Simulation summary

| compound | space group | case | experiment | functional | remark | result |
|---|---|---|---|---|---|---|
| SrSi2 (strontium disilicide) | Pnma | - | SrSi2 (P4332): band gap = 0.04 eV (polycrystal, electrical transport) | DFT-HSE06 | - | computed energy band gap 1.18 eV |
| Zr3Cu4Ga2 | P-62m | - | - | DFT-PBEsol | - | density of states N(E) averaged over approximately EF ± 0.2 eV 0.598 states/eV per atom; arithmetic mean of the Voigt and Reuss shear moduli 56.02 GPa; Hill Young's modulus EH 148.3 GPa; second-order elastic constant C11 208.9 GPa; second-order elastic constant C12 73.97 GPa; second-order elastic constant C13 132.7 GPa |
| WCu5Al4 | P4/mmm | - | - | DFT-PBEsol | - | E_form -0.08 eV atom⁻¹ |
| M-type yttrium tantalate | - | under 1.5 GPa pressure | YTaO4 (P2/c) at ambient pressure: volume = 12.25 Å³/atom (diffraction) | DFT-PBEsol | - | volume 12.0 Å³ per atom |
| CuMg2AlS4 | I-4 | - | - | DFT-r2SCAN | doubtful | directionally averaged hole effective mass (harmonic mean) 1.855 m_0 |
| CaNb2O6 (calcium metaniobate) | C2/m | +1% equibiaxial strain in (001), other strain components zero | - | DFT-r2SCAN | - | strain energy per atom 2.464 meV/atom; average in-plane stress (σxx + σyy)/2 (tensile > 0) 2.804 GPa |
| MgZn2O3 | I4/mmm | at 3 GPa | - | BLYP+D3(BJ) | - | volume 9.6 Å³ per atom |
| B4N2AsP | Pm | under 4.5 GPa pressure | - | DFT-r2SCAN | - | density of states N(E) averaged over approximately EF ± 0.2 eV 0.015 states/eV per atom |